Volume, by material and method

Na2SeO3 (P21/c): calculated: r2SCAN+rVV10 13.38 Å³/atom; r²SCAN 13.73 Å³/atom | measured: 14.03 Å³/atom (293 K, diffraction)
C12H14N4O5 (P-1): calculated: r2SCAN+rVV10 9.1 Å³/atom | measured: 9.66 Å³/atom (150 K, diffraction)
C4H4N2 (P21/c): calculated: r2SCAN+rVV10 9.49 Å³/atom | measured: 10.53 Å³/atom (305 K, diffraction); 10.62 Å³/atom (310 K, diffraction); 10.59 Å³/atom (305 K, diffraction)
C4H7AgN2O3 (C2221): calculated: r2SCAN+rVV10 8.88 Å³/atom | measured: 9.41 Å³/atom (296 K, diffraction)